crystal	symmetry	case	theory	computed energy band gap [eV]	expt.
WSe₂ (tungsten(IV) selenide)	-	two-dimensional structure	PBE0@PBE	2.85	-
wolframite InTaO4	P2/c	-	LAK	4.48	-
alpha-titanium	No. 194	+2.25% strain along [0001], no Poisson relaxation	PBE	0.00	unstrained Ti (P63/mmc): band gap = 0 eV (a metal, no gap)
GaB₅N₄P₂	No. 38	at 4.5 GPa	HSE06@PBE	1.02	-
HfZr₂SnO₈	No. 38	-	LDA	2.90	-
WSSe	-	two-dimensional structure, with the lattice vectors of PtSSe	PBEsol	0.00	-
Ba₂STe	No. 166	under biaxial strain of -1.5% in the (0001) plane	HSE06@PBE	2.19	-
InGa2N3	Cm	-	PBEsol	0.64	-
CdZn₃Te₄	No. 8	under biaxial strain of -2.25% in the (001) plane	GLLB-SC	1.75	-
trirutile zinc tantalate	-	-	PBE	2.85	ZnTa2O6 (Pbcn): band gap = 4.36 eV
ScFe₆Ga₆	No. 71	-	PBE	0.00	-
Ga₄SeS₃	No. 156	-	GW (G0W0@PBE)	2.22	-
Al₄Ga₄Sb₅As₃	No. 156	-	PBE+D3	0.00	-
Mo2S3Se	P-3m1	+1% biaxial strain in the (0001) plane	LDA	0.46	Mo2S3Se (alloy, P63/mmc): optical gap = 1.79 eV (1 layer, photoluminescence)
RuSe₂ (ruthenium diselenide)	No. 58	with the lattice vectors of FeSe₂	GW (G0W0@PBEsol)	0.72	unstrained RuSe2 (Pa-3): optical gap = 1.0 eV (298 K)
1T-SnSSe	-	under uniaxial strain of +1.2% in the [112̄0] direction	GW (G0W0@PBE)	1.16	SnSSe (alloy, P-3m1): band gap = 1.59 eV (nanostructure, diffuse reflectance)